Formula  Symmetry  System  Method  Remark  Result  measured
Pb2MgSnS4  #25  -  HSE06 hybrid DFT  -  calculated band gap 0.00 eV  -
MgCuAgHfTe4  I-4  -  r²SCAN+D3(BJ)  -  formation energy -0.50 eV per atom  -
Cu4Mg2SiGeS8  #6  -  SevenNet-l3i5 (machine-learned potential)  -  formation energy -0.66 eV per atom  -
HgZn3Se2Te2  P3m1  -  r2SCAN meta-GGA  doubtful: the gap is so narrow that the bands may be crossed or inverted  calculated band gap 0.11 eV  -
NbVN2  #44  +2.4% strain along the [001] axis, no transverse cell relaxation  HSE12s  -  calculated band gap 0.00 eV  -
MgPb2SnSe3S  #6  -  DFT (PBEsol)  -  volume 25.3 Å³ per atom  -
Ga3AlN4  #156  -1.2% isotropic strain within the (0001) plane  HSE06 hybrid DFT  -  calculated smallest direct gap 3.702 eV  Ga3AlN4 (alloy, P63mc): band gap = 3.95 eV (film, 106 nm, 300 K, spectroscopic ellipsometry)
Zr3Nb3Ir2  #155  at the lattice parameters of Ti3Nb3Ir2  r2SCAN meta-GGA  -  mean distance to the nearest neighbour 2.603 Å; mean distance from the Zr site to its 14 nearest neighbours 2.946 Å  -
InGaS2  #156  -  DFT-LDA  -  formation energy -0.63 eV per atom  -
ZrAg4  I4/m  -  rVV10  -  volume 18.8 Å³ per atom  -
CaAgGaAl2  I4mm  -  DFT (PBEsol)  -  lowest optical phonon at the zone centre (negative if imaginary) 106.8 cm⁻¹; resistivity from phonons at 300 K (in the basal plane) 11.75 μΩ cm; resistivity from phonons at 300 K (along c) 14.94 μΩ cm; electron-phonon coupling constant λ 0.322; electrons' mean free path at 300 K 11.90 nm  -
Sr2Ag2NiO2Se2  #139  -  PBEsol+SOC  -  calculated band gap 0.00 eV  -